Calculated properties

La₄PoTe₃ [Pm3̄m] by v2-sregTM => density of states within about 0.4 eV of the Fermi level 0.702 states/eV per atom
BaGa₂Ge₂ [Cmcm] by optB88-vdW => density of states within about 0.2 eV of the Fermi level 0.158 states/eV per atom
Sc₄IrRh₃Pt₄Zn₄ [P4̄3m] by PET-OMat-S (machine-learned potential) => bulk modulus 155 GPa
RuMn₃S₆ [R3̄], substitutional Zn on the Mn site (site 1 of 2), sublattice concentration 1/9 by PBEsol (remark: not the ground state) => substitution energy 1.21 eV
(110) Pd₄Te surface [P4̄2₁c], d_slab = 3.8 Å by PET-OMat-S (machine-learned potential) => surface energy 1.04 J/m²
Mg3PtAu2 [P4/mmm], (110) surface, 6.7 Å film by r²SCAN => surface energy 1.03 J/m²
(100) CaZnGa₃ surface [I4mm], d_slab = 8.3 Å by r²SCAN => surface energy 0.91 J/m²
Ni₄Au₂Si₇, (001) slab, ca. 8 Å thick, outermost nickel exchanged for cobalt by PBEsol => density of states within about 0.2 eV of the Fermi level 0.599 states/eV per atom
Ga₄Al₃N₃P₄ [Cm], substitutional C on the N site (next to 4 Al), sublattice concentration 1/9 by HSE06 (remark: doubtful) => net spin moment of the cell 0.000 μB, largest spin moment on one atom 0.058 μB
(100) Mg₄PdAl surface [I422], d_slab = 13.4 Å by r²SCAN+rVV10 => work function 3.59 eV
Ni₅Al [P6̄2m], substitutional Sn on the Al site, sublattice concentration 1/6 by r²SCAN+rVV10 => density of states within about 0.4 eV of the Fermi level 1.056 states/eV per atom, spin polarisation near the Fermi level -55.15 %, net spin moment of the cell 12.87 μB, largest spin moment on one atom 0.571 μB
LaPd₈Ni₄ [I4/mmm], neutral Ni vacancy defect, 26-atom simulation cell, with respect to the elemental phases by PET-OMat-S (machine-learned potential) => formation energy 1.06 eV
V₂WSi₆ [C222], neutral W-on-vanadium antisite defect, 36-atom simulation cell, with respect to the elemental phases by PBEsol => formation energy 0.55 eV
VRh₃ [Pm3̄m], substitutional In on the vanadium site, sublattice concentration 1/8 by TM (remark: doubtful: it includes the strain energy of another functional's geometry) => substitution energy 0.49 eV
TiNi₂Si₂ [I4/mmm], neutral interstitial C atom, 25-atom simulation cell, with respect to the elemental phases by BEEF-vdW (remark: doubtful: it includes the strain energy of another functional's geometry) => formation energy 2.01 eV
SrPd2As2P2 [Immm] by OFR2 => density of states within about 0.4 eV of the Fermi level 0.282 states/eV per atom
Ca₄CuGa [I422] by TASK => density of states within about 0.4 eV of the Fermi level 0.735 states/eV per atom
(110) Co₅Si surface [P4/mmm], d_slab = 5.4 Å by HSE06 (remark: doubtful: it includes the strain energy of another functional's geometry) => surface energy 1.46 J/m²
Nb₅Mo₃ [P4/mmm] by PBEsol => bulk modulus 218 GPa
Ag₃AuSn₄Sb₄ [Pc] by PBEsol (remark: doubtful: the cell and its end members may not have kept one structure) => energy of mixing from AuSnSb and AgSnSb in the Pbca structure 23.12 meV/atom
Mg₂VI₆ [P3̄1m] by rVV10 => volume 33.8 Å³ per atom
(100) PtGaSi surface [P4/nmm], d_slab = 10.2 Å by PBEsol (remark: doubtful) => density of states within about 0.2 eV of the Fermi level 0.381 states/eV per atom
stannite Cu2CdSnS4 [I-42m] by HSE06 (remark: doubtful) => calculated widest gap near the Fermi level 1.106 eV; vs experiment: band gap = 1.45 eV
HfTe [P4/nmm] by BEEF-vdW => bulk modulus 43 GPa
Ba3In2O4S2 [I4/mmm] by SevenNet-0 (machine-learned potential) => lowest optical phonon at the zone centre (negative if imaginary) 38.27 cm⁻¹
(110) TiNbCN surface [I4₁md], d_slab = 6.1 Å by r²SCAN+SOC => density of states within about 0.2 eV of the Fermi level 0.429 states/eV per atom
KY2MnO5 [Immm] by r²SCAN => density of states within about 0.4 eV of the Fermi level 0.167 states/eV per atom, spin polarisation near the Fermi level 100 %, largest spin moment on one atom 3.401 μB
ScTaO₄ [P2₁] by r²SCAN => formation energy -3.48 eV per atom
Ti4CuSi4 [C2/m] by MACE-MPA-0 (machine-learned potential) => shear modulus (Hill average) 86.55 GPa, Young's modulus (Hill average) 217.3 GPa, Poisson's ratio (Hill average) 0.256, longitudinal speed of sound in a polycrystal 7.487 km/s, transverse speed of sound in a polycrystal 4.290 km/s, elastic Debye temperature 583.1 K
Ba₃Fe₂O₈ [R3̄m] by PBEsol+DMFT => largest lasting moment of a d shell in the paramagnet 0.968 μB, largest instantaneous moment of a d shell 1.748 μB
α′-Ag3In [Pm-3m], Lu substituting for Ag, 1 in 24 by HSE06 (remark: doubtful) => substitution energy -0.65 eV
(100) Zr₂PdGe₂ surface [P4/mbm], d_slab = 13.2 Å by r²SCAN => mean distance to the nearest neighbour 2.616 Å, distance between the film's outermost nuclei 12.10 Å, shortest distance between two atoms 2.483 Å